Computed values

trigonal nickel disulfide (#164) / r2SCAN+rVV10 / density of states within about 0.2 eV of the Fermi level 0.389 states/eV per atom / mean Fermi velocity 3.927 10⁵ m/s
NaLiAu2F8 (C2/m), +2.4% biaxial strain in the (001) plane / r2SCAN / lowest optical phonon at the zone centre (negative if imaginary) -77.68 cm⁻¹
monoclinic Cs$_{3}$Rb$_{5}$Te$_{4}$ (cesium rubidium telluride) (#6) / HSE06 / theoretical band gap 2.47 eV
tetragonal Ba-Au-Zn-Ga compound BaAuZn$_{2}$Ga (#107) / PBEsol / energy of formation -0.41 eV per atom
rhombohedral Cs$_{3}$TlF$_{4}$ (cesium thallium fluoride) (#160) / r2SCAN / energy of formation -2.62 eV per atom
orthorhombic BaCaMgTe$_{3}$ (barium calcium magnesium telluride) (#63), +3% biaxial strain in the (100) plane / vdW-DF3-opt2 / energy relative to the unstrained cell 8.472 meV/atom / mean in-plane stress, positive in tension 1.300 GPa
monoclinic bismuth dioxide (#15), -1.6% uniaxial strain along [100] / HSE06 (remark: doubtful: this method may have relaxed the cell to another structure than the given one) / theoretical smallest direct gap 2.707 eV [lab value: unstrained BiO2 (C2/c): band gap = 2.0 eV (powder)]
MgNbOsGa (F-43m) / HSE06 / lattice constant a 6.254 Å / density 10.24 g/cm³ / mean distance to the nearest neighbour 2.708 Å